rhombohedral TlScSe$_2$ (R-3m, no. 166) by r²SCAN+rVV10 -> calculated bandgap 0.81 eV
monoclinic Bi$_2$InS$_4$Cl (C2/m, no. 12) by hybrid DFT (HSE06) -> calculated bandgap 2.34 eV
hexagonal LuZn$_3$N$_3$ (P6$_3$/mmc, no. 194) by hybrid DFT (HSE06) -> calculated bandgap 1.66 eV
orthorhombic La$_4$PtIn$_2$Ge$_3$ (Immm, no. 71) by DFT-PBE -> calculated bandgap 0.00 eV
cubic Li$_3$Lu$_3$W$_2$O$_{12}$ (Ia-3d, no. 230) by hybrid DFT (HSE06) -> calculated bandgap 4.78 eV
tetragonal Y$_5$Pt$_3$Hg$_2$Pb$_5$ (I-4m2, no. 119) by DFT (r2SCAN) -> calculated bandgap 0.00 eV
orthorhombic Rb$_3$SbS$_4$ (Cmc2$_1$, no. 36) by hybrid DFT (HSE06) -> calculated bandgap 3.41 eV
tetragonal KIr$_4$As$_3$ (P4/mmm, no. 123), NSP calculation by DFT (r2SCAN) -> calculated bandgap 0.00 eV
triclinic (PHICl)(PHI$_2$) (P1, no. 1) by hybrid DFT (HSE06) -> calculated bandgap 2.86 eV
triclinic Li$_8$O(BO$_3$)$_2$ (P-1, no. 2) by hybrid DFT (HSE06) -> calculated bandgap 6.31 eV
tetragonal LaVGe (I4/mmm, no. 139) by DFT (r2SCAN) -> calculated bandgap 0.00 eV
Li2ReO3 (R-3c) by r²SCAN+rVV10 -> calculated bandgap 1.32 eV
CsPrCdSe3 (Cmcm) by hybrid DFT (HSE06) (remark: 4f levels left out) -> calculated bandgap 2.95 eV
orthorhombic MnFeAlO$_4$ (Imma, no. 74) by r²SCAN+U -> calculated bandgap 0.30 eV
cubic TbBiF$_6$ (Fm-3m, no. 225) by hybrid DFT (HSE06) (remark: 4f levels left out) -> calculated bandgap 6.80 eV
Cu4TiS4 (I-42m) by hybrid DFT (HSE06) -> calculated bandgap 2.38 eV
tetragonal CsAlF$_4$ (I4$_1$/a, no. 88) by hybrid DFT (HSE06) -> calculated bandgap 9.27 eV
rhombohedral TlAsSe2 (R-3m) by hybrid DFT (HSE06) -> calculated bandgap 0.43 eV
rhombohedral KScS$_2$ (R-3m, no. 166), start: r²SCAN by GW (G₀W₀@r²SCAN) -> calculated bandgap 3.51 eV
pyrite-type PbO$_2$ (Pa-3, no. 205) by hybrid DFT (HSE06) -> calculated bandgap 0.00 eV [expt.: PbO2 (β, P42/mnm): optical gap = 1.7 eV]
hexagonal ScMnSi (P-62m, no. 189) by DFT-PBE -> calculated bandgap 0.00 eV
monoclinic La$_2$ZrO$_5$ (P2$_1$/m, no. 11) by DFT-PBE -> calculated bandgap 4.12 eV
monoclinic Sn$_2$P$_2$Se$_6$ (Pc, no. 7) by hybrid DFT (HSE06) -> calculated bandgap 2.00 eV [expt.: band gap = 2.0 eV (77 K)]
hexagonal HoV$_2$B$_6$ (P6/mmm, no. 191) by DFT-PBE (remark: 4f levels left out) -> calculated bandgap 0.00 eV